DFT results

According to rev-vdW-DF2, BaSrI4 (R-3m) has a formation energy per atom of -2.08 eV/atom.
According to DFT-r2SCAN, FeMn intermetallic (Pm-3m) (remark: doubtful) has an average DOS within approximately ±0.2 eV of the Fermi level of 0.829 states/eV per atom, a spin polarisation in the vicinity of the Fermi level of 92.27 % and a largest atomic spin magnetic moment of 3.267 Bohr magnetons.
According to r2SCAN0, Ba<sub>3</sub>BN<sub>3</sub> (P4/mmm) has a mean atomic volume of 20.9 A^3/atom.
At the LAK level, the francium barium strontium fluoride Fr<sub>2</sub>BaSrF<sub>6</sub> (Fm-3m) (remark: doubtful: it includes the strain energy of another functional's geometry) shows a ΔE<sub>mix</sub> vs. Pm-3m FrSrF<sub>3</sub> and Pm-3m FrBaF<sub>3</sub> of -2.235 meV atom⁻¹.
According to DD-r2SCANH, the strontium hafnium oxide SrHfO<sub>3</sub> (Cmcm) has a calculated min. direct gap of 6.711 eV. Experiment gives SrHfO3 (Pnma) a band gap of 6.1 eV (film, spectroscopic ellipsometry).
According to PET-MAD-S 1.6+D3(BJ) (machine-learned potential), MgZn<sub>2</sub>CdSTe<sub>3</sub> (Pm) has a formation energy per atom of -0.77 eV/atom.
According to DFT-HSE06, Ru<sub>2</sub>Ga<sub>3</sub> intermetallic (I4/mmm) has a lowest optical phonon frequency at Γ (imaginary shown as negative) of 112.7 cm-1.
At the rVV10 level, the molybdenum lead oxide MoPbO<sub>2</sub> (C2/m) shows a polycrystalline longitudinal sound velocity of 3.758 km/s, a speed of sound (shear waves, polycrystal) of 1.589 km/s and a Debye temperature Θ<sub>D</sub> from the average sound velocity of 210.7 K.
According to DFT-r2SCAN, K (Im-3m) (+1% isotropic strain within the (001) plane) has a mean atomic volume of 76.9 A^3/atom. Experimentally, unstrained K (Im-3m) has a volume of 71.77 Å³/atom (66 K, diffraction).
According to DFT-PBEsol, KScSSe (P3m1) (remark: without LO-TO splitting) has a highest phonon wavenumber at q = 0 (without LO–TO splitting) of 314 cm-1.
At the RS-DDH level, the lithium silver gold telluride Li<sub>4</sub>AgAu<sub>3</sub>Te<sub>4</sub> (C2/m) shows a calculated band-gap energy of 1.51 eV.
At the optB88-vdW level, the lead mercury zinc sulfide PbHg<sub>2</sub>ZnS<sub>4</sub> (Pmm2) shows a mean atomic volume of 27.0 A^3/atom.
At the DFT-PBEsol level, ScInN2 (Pmmn) shows a speed of sound (shear waves, polycrystal) of 4.162 km/s and a Debye temperature Θ<sub>D</sub> from the average sound velocity of 604.1 K.
At the r2SCAN+rVV10 level, Nb<sub>2</sub>IrAl<sub>3</sub> intermetallic (P6<sub>3</sub>/mmc) shows a formation energy per atom of -0.71 eV/atom.
According to EV93, BaSO<sub>4</sub> (I4<sub>1</sub>/amd) has a calculated band-gap energy of 6.10 eV.
At the HISS level, RbKTl2In4Te4 (C2/m) (on the lattice of RbKTl2Au4Te4) shows a calculated band-gap energy of 0.38 eV.
At the PET-MAD-S 1.6 (machine-learned potential) level, Rb<sub>2</sub>Mg<sub>2</sub>PBi (P4mm) shows a formation energy per atom of -0.67 eV/atom.
At the vdW-DF3-opt2 level, Zn<sub>3</sub>S<sub>2</sub>Se (Immm) shows an average DOS within approximately ±0.2 eV of the Fermi level of 0.231 states/eV per atom.
At the DD-RSH-CAM level, Y2ScInN4 (Pmmm) (at 10 GPa) shows a calculated min. direct gap of 1.729 eV.
According to HSEsol, Hg<sub>2</sub>CdSeTe<sub>2</sub> (Cm) (constrained to the Hg<sub>2</sub>ZnSeTe<sub>2</sub> lattice) has a calculated min. direct gap of 0.346 eV.
According to DFT-r2SCAN, the manganese cobalt boride Mn<sub>3</sub>CoB<sub>2</sub> (Fmm2) has a formation energy per atom of -0.25 eV/atom.
At the DFT-HSE06 level, Si (C2/m) (+1.5% isotropic strain within the (001) plane) shows a calculated min. direct gap of 0.936 eV. As measured, unstrained Si (Fd-3m) has a smallest direct gap of 3.3 eV (298 K).
According to DFT-HSE06, Pb<sub>7</sub>S<sub>2</sub>Se<sub>2</sub>Te<sub>3</sub> (C2/m) has a calculated min. direct gap of 0.855 eV and a hole conductivity effective mass (directional harmonic mean) of 0.130 m0.
At the DFT-HSE06 level, TaCu<sub>2</sub> intermetallic (I4/mmm) shows a calculated band-gap energy of 0.00 eV.